{"formula": "monoclinic RbPdTl", "sg": "P2_1/m, No. 11", "xc": "r²SCAN", "formation energy [eV/atom]": -0.21}
{"formula": "CrVO3", "sg": "P1", "xc": "r2SCAN+U", "formation energy [eV/atom]": -2.44}
{"formula": "trigonal Ba2Cu2AlF11", "sg": "P3_2, No. 145", "xc": "r2SCAN+U", "formation energy [eV/atom]": -3.30}
{"formula": "BaPd2Zn", "sg": "R-3m", "xc": "r²SCAN", "formation energy [eV/atom]": -0.60}
{"formula": "triclinic NiCoV4O12", "sg": "P1, No. 1", "xc": "r2SCAN+U", "formation energy [eV/atom]": -2.12}
{"formula": "monoclinic SrCa3N2Br2", "sg": "Pm, No. 6", "xc": "r²SCAN", "formation energy [eV/atom]": -1.60}
{"formula": "brownmillerite Sr2Mn2O5", "sg": "Ima2, No. 46", "xc": "r2SCAN+U", "formation energy [eV/atom]": -2.56}
{"formula": "monoclinic Ag2TiV2S6", "sg": "C2/m, No. 12", "xc": "r²SCAN", "formation energy [eV/atom]": -0.98}
{"formula": "orthorhombic RuIr", "sg": "Pmma, No. 51", "xc": "r²SCAN", "formation energy [eV/atom]": -0.05}
{"formula": "orthorhombic Mg6Pd2Sn", "sg": "Immm, No. 71", "xc": "r²SCAN", "formation energy [eV/atom]": -0.38}
{"formula": "cubic UAl3", "sg": "Pm-3m, No. 221", "xc": "r²SCAN", "formation energy [eV/atom]": -0.28, "observed": "formation enthalpy = -105 kJ/mol (give or take 0.024, at 293 K, by solution calorimetry)"}
{"formula": "cubic MgCr4Se8", "sg": "F-43m, No. 216", "xc": "r²SCAN", "formation energy [eV/atom]": -0.83}
{"formula": "monoclinic La2Co2Ge2N", "sg": "C2/m, No. 12", "xc": "r²SCAN", "formation energy [eV/atom]": -0.76}
{"formula": "tetragonal ScTaNbO6", "sg": "P4_2nm, No. 102", "xc": "r²SCAN", "formation energy [eV/atom]": -3.19}
{"formula": "Li2SrSnO4", "sg": "I-42m", "xc": "r²SCAN", "formation energy [eV/atom]": -2.26}
{"formula": "monoclinic Ba2Cu4Zn5", "sg": "C2/m, No. 12", "xc": "r²SCAN", "formation energy [eV/atom]": -0.09}
{"formula": "tetragonal Pt4ZnAl3", "sg": "I4/mmm, No. 139", "xc": "r²SCAN", "formation energy [eV/atom]": -0.91}
{"formula": "trigonal BiRh2Te3", "sg": "P-3m1, No. 164", "xc": "r2SCAN+rVV10", "formation energy [eV/atom]": -0.40}
{"formula": "orthorhombic Na4SrBr6", "sg": "Cmcm, No. 63", "xc": "r2SCAN+rVV10", "formation energy [eV/atom]": -1.96}
{"formula": "CdTcCl6", "sg": "P-31m", "xc": "r2SCAN+rVV10", "formation energy [eV/atom]": -1.14}
{"formula": "rhombohedral La4MgAl2", "sg": "R-3m, No. 166", "xc": "r²SCAN", "formation energy [eV/atom]": -0.24}
{"formula": "tetragonal Ba2AuGa3Al4", "sg": "P-4m2, No. 115", "xc": "r²SCAN", "formation energy [eV/atom]": -0.47}
{"formula": "monoclinic TlRhF5", "sg": "C2/c, No. 15", "xc": "r²SCAN", "formation energy [eV/atom]": -1.82}
{"formula": "orthorhombic LaRuGe2", "sg": "Pnma, No. 62", "xc": "r²SCAN", "formation energy [eV/atom]": -0.72}
{"formula": "C13H19ClGeN2", "sg": "P-1", "xc": "r2SCAN+rVV10", "formation energy [eV/atom]": -0.12}
{"formula": "hexagonal Mg5Ag", "sg": "P-62m, No. 189", "xc": "r²SCAN", "formation energy [eV/atom]": -0.06}
{"formula": "Ba2GaSbS5", "sg": "Cmc21", "xc": "r2SCAN+rVV10", "formation energy [eV/atom]": -1.48}
{"formula": "rhombohedral BaSeF6", "sg": "R-3m, No. 166", "xc": "r²SCAN", "formation energy [eV/atom]": -2.67}
{"formula": "triclinic CrPSe4", "sg": "P-1, No. 2", "xc": "r2SCAN+rVV10", "formation energy [eV/atom]": -0.37}
{"formula": "trigonal RaSr2Se3", "sg": "P-3m1, No. 164", "xc": "r2SCAN+rVV10", "formation energy [eV/atom]": -2.32}
{"formula": "Ca4Pd2N", "sg": "I4/mmm", "xc": "r²SCAN", "formation energy [eV/atom]": -0.66}
{"formula": "triclinic Na2GaTiCl6", "sg": "P1, No. 1", "xc": "r2SCAN+U+rVV10", "formation energy [eV/atom]": -1.71}